DFT results

The (110) surface of zinc-blende SiGe (F-43m) (6.0 Å film, hydrogen-capped) was studied in PW91, where its EA equals 3.13 eV.
Within PBE+D3(BJ), Janus SnSSe (P3m1) is found to have a V/N of 24.0 Å³ per atom.
Within PET-OMat-S (machine-learned potential), a neutral Rb interstitial in RbAlHf2S5O (Cm) (30-atom cell, from the pure elements) is found to have an E_form of -2.07 eV.
Within PBE, tetragonal CoRu2Mo (P4/mmm) is found to have a DOS near EF (about ±0.4 eV) of 0.906 states/eV per atom.
hexagonal FeCo (P-6m2) was studied in PBEsol (remark: not the ground state; doubtful: it includes the strain energy of another functional's geometry), where its E_f equals 0.13 eV atom⁻¹.
The point defect Cl_Se in monoclinic Sn2S3Se (P2/m) (on 1 of 4 sublattice sites) was studied in PBE+D3(BJ) (remark: doubtful), where its unit-cell parameter c equals 11.77 Å.
A sheet of Sn3GeSSe7 (Pm) (1 layer) was studied in LDA, where its calculated lowest direct band-gap energy E_dir equals 0.518 eV.
V substituting for Mo in TaMoSe4 (P-6m2) (under -0.75% of biaxial strain in the (0001) plane, 1 in 4) was studied in PBE+D3(BJ), where its energy of substitution equals 0.16 eV.
Ca2VTaO6 (P4/mmm) was studied in PET-OMat-S (machine-learned potential), where its GH equals 76.91 GPa, its polycrystalline Young's modulus (Hill) equals 199.6 GPa, its elastic stiffness c11 equals 261.0 GPa, its elastic stiffness c12 equals 135.3 GPa, its elastic stiffness c13 equals 85.37 GPa and its elastic stiffness c33 equals 347.9 GPa.
The (110) face of zinc-blende aluminium antimonide (13.2-Å-thick slab) was studied in SevenNet-l3i5 (machine-learned potential), where its surface energy per unit area equals 0.47 J m⁻².
monoclinic Li4AsP3Se8 (Cm) was studied in PET-OMat-S (machine-learned potential), where its E_f equals -0.51 eV atom⁻¹.
Within PBE, the (010) face of orthorhombic MoWNb (Fmm2) (11.3-Å-thick slab) is found to have a DOS near EF (about ±0.2 eV) of 0.798 states/eV per atom.
The (010) face of orthorhombic TlAgTe (Pnma) (9.9-Å-thick slab) was studied in PBE, where its surface energy per unit area equals 0.19 J m⁻².
Within PBEsol, the (110) face of orthorhombic disilicon dinitride oxide (Cmc2_1) (4.7-Å-thick slab) is found to have a surface energy per unit area of 1.88 J m⁻².
Measurements on Co (P63/mmc) find a work function of 4.97 eV (photoelectric). The (10-10) face of hcp cobalt metal (8.6-Å-thick slab) was studied in PBE, where its vacuum work function equals 4.72 eV.
Within PBE, orthorhombic SnTiSrBaO6 (Pmmm) is found to have a GH of 92.44 GPa, a polycrystalline Young's modulus (Hill) of 230.5 GPa, a largest normal-mode wavenumber at the simulation cell's Brillouin-zone center of 727.6 1/cm, a Poisson's ratio from the Hill-averaged bulk and shear moduli of 0.247, a speed of sound (longitudinal, polycrystalline) of 6.752 km/s and a transverse acoustic velocity vT in polycrystalline form of 3.916 km/s.
Within PET-OMAD-S (machine-learned potential), the (010) face of monoclinic AlSc2YN4 (Cm) (6.3-Å-thick slab) is found to have a surface energy per unit area of 2.31 J m⁻².
Within GLLB-SC, an ultrathin sheet of PtZrSe4 is found to have a calculated electronic band gap of 0.38 eV.
The (010) face of beta-iron monoboride (Pnma) (8.8-Å-thick slab) was studied in PBEsol, where its DOS near EF (about ±0.2 eV) equals 0.872 states/eV per atom, its spin polarization P close to the Fermi level equals -56.50 % and its largest local magnetic moment (spin contribution) equals 1.598 μB.
Within SevenNet-0+D3(BJ) (machine-learned potential), Li4WO4 (I4/m) (remark: doubtful: it relaxed to a cell whose proportions differ from the given one's by over 8%) is found to have a V/N of 10.5 Å³ per atom.
Within PBE, the (010) face of orthorhombic VTiO4 (Cmmm) (6.6-Å-thick slab) is found to have an E_vac − E_VBM of 5.31 eV.
Within HSE06, the (110) face of tetragonal InScN2 (P4/mmm) (4.6-Å-thick slab) is found to have a calculated electronic band gap of 0.64 eV.
As measured, AlAs (F-43m) has a = 5.66 Å (cubic, single crystal, 300 K) and a density of 3.717 g/cm³ (zincblende, 300 K). Within r2SCAN, zinc-blende aluminium arsenide (F-43m) is found to have a unit cell dimension a of 5.683 Å, a mass density of 3.688 g cm⁻³, an average nearest-neighbor distance ⟨dNN⟩ of 2.461 Å and a min. internuclear distance of 2.461 Å.
Experimentally, CoP (Pnma) has a = 5.08, b = 3.28, c = 5.59 Å (powder X-ray diffraction, on the paper's own axes) and a density of 6.402 g/cm³ (x-ray). CoP (Pnma) was studied in r2SCAN, where its unit cell dimension a equals 5.023 Å, its lattice parameter b equals 3.249 Å, its unit-cell parameter c equals 5.506 Å, its mass density equals 6.646 g cm⁻³, its average nearest-neighbor distance ⟨dNN⟩ equals 2.178 Å and its min. internuclear distance equals 2.178 Å.